DFT results

formula, space group, case, method, remark, result, experimental value
calcite-type nickel carbonate, -, -, vdW-DF-cx, -, formation energy from the elements -1.17 eV/atom, "formation enthalpy -696.2 kJ/mol (hexagonal, 298 K)"
wolframite-type magnesium tungstate, #13, on the r2SCAN+D4 structure, r2SCAN, -, optical permittivity ε_opt 4.11, -
rutile TiO2, P42/mnm, -, r2SCAN, -, G (polycrystalline average) 119 GPa; aggregate Young's modulus 305 GPa; elastic constant C11 288 GPa; elastic constant C12 197 GPa; elastic constant C66 236 GPa, "shear modulus 112.4 GPa (rutile, ultrasonic), Young's modulus 293 GPa (rutile), C11 273 GPa (rutile, single crystal, 293 K), C12 177.96 GPa (rutile, single crystal, 298 K), C66 194.77 GPa (rutile, single crystal, 298 K)"
ScSI, #59, -, r2SCANh, -, calculated band gap 2.76 eV, -
α-aluminum hydride, -, -, PBEsol, -, lattice parameter a 4.342 Å; unit-cell edge length c 11.778 Å, "a = 4.449, c = 11.804 Å (powder)"
SmPd2Al3, #191, -, rVV10, -, lattice parameter a 5.450 Å; unit-cell edge length c 4.273 Å, "a = 5.397, c = 4.199 Å (single crystal, 20 K, single-crystal neutron diffraction)"
BaMn2As2, I4/mmm, on the r2SCAN structure, G₀W₀@r2SCAN, -, calculated band gap 0.69 eV, "band gap 0.86 eV (single crystal, infrared transmission)"
NaOsO3, Pnma, -, HSE06, -, formation energy from the elements -1.26 eV/atom, -
rocksalt hafnium nitride, #225, -, r2SCAN+D4, -, G (polycrystalline average) 168 GPa; aggregate Young's modulus 421 GPa; isotropic Poisson ratio ν 0.255; elastic constant C11 621 GPa; elastic constant C12 119 GPa; elastic constant C13 119 GPa, "shear modulus 174 GPa (rock salt), Young's modulus 420 GPa (ceramic, 298 K, stoichiometric, porosity unknown), Poisson's ratio 0.28 (sound velocity), C11 679 GPa (rock salt), C12 119 GPa (rock salt)"
1T-VSe2, P-3m1, -, revPBE+D3, -, elastic constant C33 77.8 GPa; elastic constant C44 40.2 GPa; elastic constant C66 67.2 GPa, -
B1 potassium bromide, -, on the r2SCAN+rVV10 structure, "r2SCAN+rVV10 with independent particles and G0W0's gap, at long wavelengths", -, refraction index 1.54; refractive index anisotropy (Δn) 0.000, refractive index 1.537 (extrapolated to infinite wavelength)
Pt, Fm-3m, -, OFR2, -, G (polycrystalline average) 54.9 GPa; aggregate Young's modulus 155 GPa; isotropic Poisson ratio ν 0.409; elastic constant C11 343 GPa; elastic constant C12 251 GPa; elastic constant C13 251 GPa, "shear modulus 61.2 GPa (fcc), Young's modulus 170 GPa (fcc, 293 K), Poisson's ratio 0.39, C11 347 GPa (cubic, single crystal, 298 K), C12 250.7 GPa (single crystal, 300 K)"
inverse spinel copper ferrite, #74, -, r2SCAN0, -, "calculated smallest direct band-gap energy E_g,dir 3.96 eV", -
Ba3Ho2P4S16, #60, -, vdW-DF2, -, atomic volume 27.0 A^3/atom, "volume 24.58 Å³/atom (293 K, diffraction)"
orthorhombic palladium diselenide, #61, -, OFR2, without LO-TO splitting, ω_max(Γ) 260 1/cm, "highest zone-centre phonon 271.5 cm⁻¹ (orthorhombic puckered pentagonal layered, 300 K, Raman)"
Sb5O7I, P21/c, -, HSE06, -, formation energy from the elements -1.19 eV/atom, -